Computed values

r2SCAN meta-GGA run on Sr3IrN3(0001) surface [P6_3/m], thickness t = 10.5 Å (remark: doubtful: the gap is so narrow that the bands may be crossed or inverted) finished: theoretical band gap Eg = 0.0 eV
mBEEF run on Mo6Cr7 [R-3m] finished: theoretical band gap Eg = 0.0 eV
HSEsol run on Fe2Nb2O7(010) surface [C2/m], thickness t = 4.0 Å finished: theoretical band gap Eg = 2.6 eV
HSE06 hybrid DFT run on HfNb2Ge, (001)-oriented film, about 8 Å thick, orientation given in the ordered crystal's axes, with zirconium in place of the outermost niobium finished: theoretical band gap Eg = 0.0 eV
HISS run on ordered In0.25Al0.75P(010) surface [Cm], thickness t = 9.8 Å finished: theoretical band gap Eg = 2.7 eV
HSE06 hybrid DFT run on La3YNi4O10 [Pm] finished: theoretical band gap Eg = 3.3 eV
HSE06 hybrid DFT run on TaRh(001) surface [Pmma], thickness t = 4.8 Å finished: theoretical band gap Eg = 0.0 eV; vs experiment: bulk TaRh (phase not stated): band gap 0 eV (a metal, no gap)
HSE12s run on ZrPtSi [P63mc], (10-10) surface, 7.3 Å film finished: theoretical band gap Eg = 0.0 eV
HSE06 hybrid DFT run on Zr2PdGa [P4/mmm] finished: theoretical band gap Eg = 0.0 eV
r2SCAN meta-GGA run on Sc2Mn2CSi2(100) surface [I4/mmm], thickness t = 7.5 Å finished: theoretical band gap Eg = 0.0 eV
HSE06 hybrid DFT run on Y3NiSn5(10-10) surface [P-62m], thickness t = 6.6 Å finished: theoretical band gap Eg = 0.0 eV
GW (G₀W₀@r2SCAN) run on WMoSe2Te2 [Cm], sheet, 2 layers finished: theoretical band gap Eg = 1.7 eV
HSE06 hybrid DFT run on CaPbAg2Bi2 [Cm] finished: theoretical band gap Eg = 0.0 eV
r2SCAN meta-GGA run on Ca2YGa6(10-10) surface [P6/mmm], thickness t = 6.3 Å finished: theoretical band gap Eg = 0.0 eV
HSEsol run on WMoIrAg [Pmma], (100) surface, 8.9 Å film finished: theoretical band gap Eg = 0.0 eV
r2SCAN meta-GGA run on LiTaCoGa [F-43m], (110) surface, 6.2 Å film finished: theoretical band gap Eg = 0.0 eV
HSE06 hybrid DFT run on Hf6In5Sb(010) surface [Cmmm], thickness t = 19.8 Å finished: theoretical band gap Eg = 0.0 eV
r2SCAN meta-GGA run on GdScSi(100) surface [I4/mmm], thickness t = 4.2 Å finished: theoretical band gap Eg = 0.0 eV
HISS run on MgYAlGe2(11-20) surface [P3m1], thickness t = 6.4 Å finished: theoretical band gap Eg = 0.3 eV
HISS run on YRh2Ga2 [P4/nmm] finished: theoretical band gap Eg = 0.0 eV
HISS run on InAu2Sb(110) surface [P4/mmm], thickness t = 5.6 Å finished: theoretical band gap Eg = 0.0 eV
HSE12s run on Mo2Se3Te [P2/m] finished: theoretical band gap Eg = 1.1 eV; vs experiment: Mo2Se3Te (alloy, P63/mmc): optical gap 1.42 eV (1 layer, photoluminescence peak)
vdW-DF3-opt1 run on Sr5PbTe6 [P-31m] finished: theoretical band gap Eg = 2.0 eV
HSE06 hybrid DFT run on Co2PdNi2(110) surface [I4/mmm], thickness t = 5.4 Å finished: theoretical band gap Eg = 0.0 eV
r2SCAN meta-GGA run on RbHgBr3(001) surface [C2/m], thickness t = 20.4 Å finished: theoretical band gap Eg = 2.7 eV
HSE06 hybrid DFT run on Sc3NiGa3Ge2(10-10) surface [P-62m], thickness t = 11.4 Å finished: theoretical band gap Eg = 0.0 eV
HISS run on Ag4CuIn(110) surface [P4/mmm], thickness t = 8.4 Å finished: theoretical band gap Eg = 0.0 eV
GGA-PBEsol run on Hf3Ir3Co3AlIn2 [Imm2] finished: theoretical band gap Eg = 0.0 eV
HSE06 hybrid DFT run on MgMnF4(001) surface [C2/c], thickness t = 3.6 Å finished: theoretical band gap Eg = 5.6 eV
HSE06 hybrid DFT run on Ta3Nb4Rh, (110)-oriented film, roughly 9 Å in thickness, outermost Nb sites occupied by V finished: theoretical band gap Eg = 0.0 eV
rVV10 run on LaBrI2 [Cmcm], 2D form, 2-layer stack finished: theoretical band gap Eg = 2.3 eV
HSE06 hybrid DFT run on Ag9Cu(100) surface [C2/m], thickness t = 9.9 Å finished: theoretical band gap Eg = 0.0 eV